DFT results

With PBEsol, we obtain for Au2P3 (C2/m, No. 12) a cell volume per atom of 18.8 Å^3/atom. In experiments on Au2P3 (C2/m), the volume is 18.77 Å³/atom (diffraction). Calculations on Zr4MgAlC2 (P-6m2, No. 187) with PET-OMat-S (machine-learned potential) yield a bulk modulus K of 96 GPa. With LDA, we obtain for Na5LiS6 (Amm2, No. 38) ((001)-plane biaxial strain: -2.25%) an electron effective mass of 0.33 m0. Calculations on SrAl4 (I4/mmm, No. 139) ([001] axis strained uniaxially by -1.5%) with PBE yield a cell length a of 4.476 Å, a unit cell dimension c of 11.09 Å, a density of 2.923 g cm⁻³, an avg. NN distance r_NN of 2.792 Å, a shortest Al nearest-neighbour distance of 2.587 Å and a longest Al bond length in the first coordination shell of 2.682 Å. As measured, unstrained SrAl4 (BaAl4 type (D1_3), I4/mmm) has a = 4.46 Å (X-ray diffraction). As measured, unstrained SrAl4 (I4/mmm) has a density of 2.948 g/cm³ (X-ray density). Calculations on Sc2InGaO6 (R3, No. 146) with SevenNet-l3i5 (machine-learned potential) yield a cell volume per atom of 11.8 Å^3/atom. Calculations on Ba4Y2ScSbSe10 (Cm, No. 8) with PBEsol yield an electron effective mass of 0.45 m0. Calculations on a free-standing 2D crystal of MgGeI4 (constrained to the CdGeI4 lattice) with HSE06 yield an electron affinity (EA) of 3.15 eV. With PW91, we obtain for BaSrRu2O6 (Amm2, No. 38) a N(E) within ~0.2 eV of E_F of 0.649 states/eV per atom. Calculations on MoCrN (P4/nmm, No. 129) with WC (remark: doubtful: it includes the strain energy of another functional's geometry) yield an E_form of -0.52 eV per atom. With PET-OMat-S (machine-learned potential), we obtain for AuCu3-type ScGa3 (remark: without LO-TO splitting) a maximum zone-center phonon frequency (no LO-TO splitting) of 234 1/cm. With PBE, we obtain for BaCaYPO6 (F-43m, No. 216) (remark: without LO-TO splitting) a maximum zone-center phonon frequency (no LO-TO splitting) of 777 1/cm. Calculations on BaB2VO6 (R-3, No. 148) with PBE+U yield a cell length a of 5.050 Å and a unit cell dimension c of 16.74 Å. Calculations on InGaAl2N4 (Pm, No. 6) with WC yield a calculated lowest direct bandgap of 1.620 eV. Calculations on NaEuZn2 (P4/mmm, No. 123) with SevenNet-l3i5 (machine-learned potential) (remark: not the ground state) yield a lowest zone-center optical phonon frequency (negative if imaginary) of 67.39 1/cm. With SevenNet-0 (machine-learned potential), we obtain for GeSi2O6 (C2, No. 5) a cell volume per atom of 13.7 Å^3/atom. Calculations on AgBiGe2P4 (I-4, No. 82) ((001)-plane biaxial strain: +2%) with LDA yield a N(E) within ~0.2 eV of E_F of 0.201 states/eV per atom, a strain-induced change in total energy of 2.769 meV atom⁻¹ and an average in-plane stress (σ_xx + σ_yy)/2 (tensile > 0) of 0.939 GPa. Calculations on Fe6PtCu (P4/mmm, No. 123) with PBEsol yield a N(E) within ~0.2 eV of E_F of 1.220 states/eV per atom, a spin polarization P close to the Fermi level of -21.26 % and a maximum site-projected spin moment of 2.482 μ_B. Calculations on yttrium niobate (P21/c, No. 14) ([001] axis strained uniaxially by -1.2%) with PBE yield a cell volume per atom of 13.3 Å^3/atom. In experiments on unstrained YNbO4 (C2/c), the volume is 12.36 Å³/atom (diffraction). Calculations on Pb2MgSe2Te (P-3m1, No. 164) with PET-MAD-S 1.6 (machine-learned potential) (remark: without LO-TO splitting) yield a maximum zone-center phonon frequency (no LO-TO splitting) of 219 1/cm. Calculations on Li2SrTa2S7 (I4/mmm, No. 139) with PET-MAD-S 1.6 (machine-learned potential) yield a lowest zone-center optical phonon frequency (negative if imaginary) of -112.7 1/cm. Calculations on AgAuSe (P63/mmc, No. 194) with PBEsol yield a lowest zone-center optical phonon frequency (negative if imaginary) of -44.27 1/cm. With PET-OMat-S (machine-learned potential), we obtain for ZrTiO4 (P2/c) (-2.4% biaxial strain in the (001) plane) a cell volume per atom of 13.0 Å^3/atom. Calculations on magnesium titanate (P4mm, No. 99) with r²SCANh yield a calculated energy gap of 4.36 eV. As measured, MgTiO3 (geikielite, R-3) has a band gap of 3.7 eV. With PBEsol, we obtain for TaNbAsP (Imm2, No. 44) ([100] axis strained uniaxially by +1.5%) a cell length a of 3.411 Å, a unit-cell parameter b of 3.368 Å, a unit cell dimension c of 11.43 Å, a density of 9.606 g cm⁻³, an avg. NN distance r_NN of 2.548 Å and a shortest P nearest-neighbour distance of 2.522 Å.